First-principles data

Zr2TiC [P63/mmc], +1.6% biaxial strain in the (0001) plane / GGA-PBEsol / strain along the (0001) plane normal -1.079 %
Heusler AlCo2V / GGA-PBEsol / density of electronic states g(E) within roughly 0.2 eV on either side of the Fermi level 0.536 states/eV per atom / Fermi velocity averaged over the Fermi surface 2.362 10⁵ m/s / spin polarization P close to the Fermi level 81.94 % / largest atomic spin magnetic moment 0.891 Bohr magnetons; vs observed: ordered moment 0.92 μB (for Co)
zinc blende indium monoarsenide / CHGNet 0.3.0 (machine-learned potential) / mean atomic volume 30 Å^3/atom; vs observed: volume 27.79 Å³/atom (diffraction)
Al8SrBa [Cmmm, No. 65] / GGA-PBEsol (remark: without LO-TO splitting) / highest optical phonon frequency at Γ 378 cm^-1
NaAgO [I4/mmm], -2% uniaxial strain along [001] / optB88-vdW / calculated E_g 1.2 eV
HgCd2F6 [Immm, No. 71] / LDA / mean atomic volume 13 Å^3/atom
Sr2BaSb2 [Cmc21, No. 36] / GGA-PBEsol (remark: doubtful: the gap is so narrow that the bands may be inverted) / electron effective mass m* 0.28 m_0
Ni8GeSi7 [Pm], +3% biaxial strain in the (100) plane, other dimensions held / LDA / density of electronic states g(E) within roughly 0.4 eV on either side of the Fermi level 0.328 states/eV per atom
CuGaSiO4 [Cc], -1.5% biaxial strain in the (001) plane / GGA-PBE (remark: without LO-TO splitting) / highest optical phonon frequency at Γ 957 cm^-1
FeMn3F8 [P2/m, No. 10] / GGA-PBEsol / net spin moment 0.1 Bohr magnetons per atom
In6PAs4Sb [R3, No. 146], -0.5% strain applied along the [1-100] axis / GGA-PBE / mean atomic volume 30 Å^3/atom
CaF2 [Fm-3m] / PET-OMat-S (machine-learned potential) / mean atomic volume 14 Å^3/atom; vs observed: volume 13.59 Å³/atom (diffraction)
MnHgTe2 [P-4m2, No. 115], biaxial ε_∥ = -1.5%, (001) plane / GGA-PBE / net spin moment 0.0 Bohr magnetons per atom
W3MoSe8 [Pmm2], +3% biaxial strain in the (010) plane, other dimensions held / rev-vdW-DF2 / harmonic average of the effective mass of holes over crystal directions 0.830 m_0 / energy difference ΔE with respect to the unstrained lattice 24.04 meV/atom / mean in-plane stress σ_∥ (positive = tensile) 5.992 GPa
HfPbH6 [C2/m, No. 12] / LDA / formation enthalpy -0.1 eV atom⁻¹
Zn2TeSe [P-4m2], +1% biaxial strain in the (100) plane / RPBE / calculated direct gap E_g,dir 0.847 eV; vs observed: unstrained ZnSe0.5Te0.5 (alloy, F-43m): band gap 2.3 eV
Sn2Au3Ag3 [R-3m, No. 166] / AM05 (remark: doubtful: it includes the strain energy of another functional's geometry) / formation enthalpy 0.0 eV atom⁻¹
Sr2BiNbO6 [I4/m] / GGA-PBE / theoretical density 6.298 g/cm^3 / average nearest-neighbor distance ⟨d_NN⟩ 2.157 Å / a 5.920 Å / cell parameter along the c axis 8.625 Å / ⟨d⟩ from the Nb site to its 6 NNs 2.003 Å
orthorhombic germanium(II) selenide, -0.75% strain applied along the [001] axis / rSCAN (remark: doubtful) / harmonic average of the effective mass of holes over crystal directions 1.205 m_0
MnP-type platinum monosilicide, -1% strain applied along the [100] axis / GGA-PBEsol / density of electronic states g(E) within roughly 0.2 eV on either side of the Fermi level 0.230 states/eV per atom / energy difference ΔE with respect to the unstrained lattice 1.109 meV/atom / tension-positive uniaxial stress -2.148 GPa
SnTi2Ba3O9 [Cmmm, No. 65], +2% biaxial strain in (001), no Poisson relaxation / MACE-MPA-0 (machine-learned potential) / energy difference ΔE with respect to the unstrained lattice 11.35 meV/atom / mean in-plane stress σ_∥ (positive = tensile) 6.327 GPa
NbTaO5 [Pmm2, No. 25] / GGA-PBEsol / maximum first-shell bond length around niobium 2.197 Å
Al2BiTiO6 [R32, No. 155] / GGA-PBE / theoretical density 6.506 g/cm^3 / average nearest-neighbor distance ⟨d_NN⟩ 1.965 Å / a 5.262 Å / cell parameter along the c axis 12.99 Å / ⟨d⟩ from the Ti site to its 12 NNs 2.648 Å
Na6SiWO8 [P2, No. 3], biaxial ε_∥ = -1%, (100) plane / GGA-PBEsol (remark: doubtful) / electron effective mass m* 3.20 m_0
Sb4S3Se3 [Pmc21, No. 26], +3.6% strain applied along the [001] axis / PBEsol+D3 / electron effective mass m* 0.36 m_0
FePtGe2 [P21] / WC (remark: doubtful: it includes the strain energy of another functional's geometry) / formation enthalpy -0.2 eV atom⁻¹
4H-carborundum, at p = 9 GPa / PET-OMat-S (machine-learned potential) / mean atomic volume 10 Å^3/atom; vs observed: SiC (R3m) at ambient pressure: volume 10.33 Å³/atom (diffraction)
HfSrH6 [R-3m, No. 166] / GGA-PBE / formation enthalpy -0.2 eV atom⁻¹
AlGa2In2P5 [Cm, No. 8] / GFN1-xTB (tight binding) / mean atomic volume 23 Å^3/atom
cubic strontium titanium trioxide [Pm-3m, No. 221], in the unit cell of BaTiO3 / GGA-PBEsol / average nearest-neighbor distance ⟨d_NN⟩ 2.151 Å / ⟨d⟩ from the Sr site to its 12 NNs 2.809 Å
Sr2NbTiO6 [P4/mmm] / WC / density of electronic states g(E) within roughly 0.2 eV on either side of the Fermi level 0.200 states/eV per atom
rutile-type nickelous fluoride / GGA-PBEsol / a 4.637 Å / cell parameter along the c axis 3.043 Å / theoretical density 4.908 g/cm^3 / average nearest-neighbor distance ⟨d_NN⟩ 1.984 Å / smallest first-neighbour distance of nickel 1.984 Å / maximum first-shell bond length around nickel 1.998 Å; vs observed: a = 4.651, c = 3.084 Å (diffraction), density 4.7 g/cm³ (tetragonal)